Formula	Space group	System	expt.	Method	Remark	Result
Ti6Ru2ZnCd3	I4mm	-	-	r2SCAN	-	calculated energy band gap 0.00 eV
Na4Ta3NbO12	Im-3m	-	-	PBEsol	-	bulk elastic modulus 203 GPa
Ga₄Sn	No. 12	-	-	PBEsol	without LO-TO splitting	highest phonon wavenumber at q = 0 (without LO–TO splitting) 202 cm^-1
Y2NiAg	Amm2	-	-	HSE06	-	DOS within ~0.2 eV of EF 0.519 states/eV per atom; average band velocity magnitude at EF 5.009 10⁵ m/s
La3Zn2Sn	P4/mmm	-	-	r2SCAN	-	ρ_calc 6.603 g cm⁻³; ⟨dNN⟩ 3.277 angstrom; length of lattice vector a 3.768 angstrom; lattice constant c 11.80 angstrom; mean distance between the tin site and the 8 closest atoms 3.421 angstrom
Hf2GeSiO8	Cmm2	on the lattice of Hf2SnSiO8	-	DD-r2SCANH	-	calculated smallest valence-to-conduction band gap at the same k-point 5.045 eV
Hg₆S₅Se	No. 156	-	-	Stillinger-Weber (force field)	without LO-TO splitting	highest phonon wavenumber at q = 0 (without LO–TO splitting) 347 cm^-1
MgHgZn2S4	P3m1	-	-	r2SCAN	-	ρ_calc 4.595 g cm⁻³; ⟨dNN⟩ 2.380 angstrom; length of lattice vector a 3.938 angstrom; lattice constant c 13.02 angstrom; mean distance between the sulfur site and the 4 closest atoms 2.425 angstrom
Li₂BaCaP₂	No. 164	-	-	LDA	-	lowest optical phonon frequency at Γ (imaginary shown as negative) 83.06 cm^-1
TiPtAl₂	No. 225	-	-	PBEsol	-	c12 130.1 GPa; c44 84.93 GPa; maximum spin magnetic moment on a single atom 1.423 μ_B; Poisson's ratio (Hill) 0.329; longitudinal sound speed in the polycrystalline material 5.261 km/s; shear sound speed (polycrystalline) 2.655 km/s
AuRh	No. 187	on the lattice of IrRh	-	HISS	-	DOS within ~0.2 eV of EF 0.414 states/eV per atom; spin polarization near EF -55.77 %; maximum spin magnetic moment on a single atom 1.311 μ_B
KTO	No. 148	-	KTaO3 (perovskite, Pm-3m): formation enthalpy = -2.919 eV/atom (powder, calorimetry)	HSE06	-	E_form -2.73 eV atom⁻¹
SnSeTe	P-3m1	-	-	rVV10	-	ρ_calc 6.152 g cm⁻³; ⟨dNN⟩ 2.988 angstrom; length of lattice vector a 4.256 angstrom; lattice constant c 11.19 angstrom; mean distance between the tin site and the 6 closest atoms 2.988 angstrom
WC-type zirconium monosulfide	No. 187	-	ZrS (P4/nmm): volume = 19.88 Å³/atom (diffraction)	GFN1-xTB (tight binding)	-	average volume per atom 19.9 Å3/atom
Ta₃NbAs₄O₄	No. 1	-	-	HSE03	-	average volume per atom 15.5 Å3/atom
Sr₂SnPbSi	No. 6	-1.2% biaxial strain in the (010) plane	-	PBEsol	-	average volume per atom 29.6 Å3/atom